Calculated properties

crystal  space group  system  functional  phonon thermal conductivity along c at 300 K from Boltzmann transport calculations with the HSE06 hybrid functional [W/m·K]  expt.
SrPbLa2Ga2O8  P21  temperature: 300  HSE06 hybrid DFT  1.15  -
ZnWN2  P63mc  temperature: 300  HSE06 hybrid DFT  14.45  -
KNaLiAs  R3m  temperature: 300  HSE06 hybrid DFT  0.75  -
TiGe2O6  P42/mnm  temperature: 300, grain: 20  HSE06 hybrid DFT  21.30  -
AuGaO2  P63/mmc  temperature: 300  HSE06 hybrid DFT  31.43  -
LiYF4 (YLF)  I41/amd  temperature: 300  HSE06 hybrid DFT  4.00  LiYF4 (I41/a): thermal conductivity = 7.2 W/(m K) (along c, 300 K)
YbS2  Pa-3  temperature: 300  HSE06 hybrid DFT  2.35  -
rutile-type silica  -  temperature: 300  HSE06 hybrid DFT  125.75  thermal conductivity = 80 W/(m K) (single crystal, 295 K, time-domain thermoreflectance)
TbY3O6  Ia-3  temperature: 300  HSE06 hybrid DFT  10.28  -
irarsite (IrAsS)  P213  temperature: 300  HSE06 hybrid DFT  46.33  -
Y5NbMo2O16  P2/c  temperature: 300  HSE06 hybrid DFT  2.22  -
LiSr4CeCd4P7  R3m  temperature: 300  HSE06 hybrid DFT  1.90  -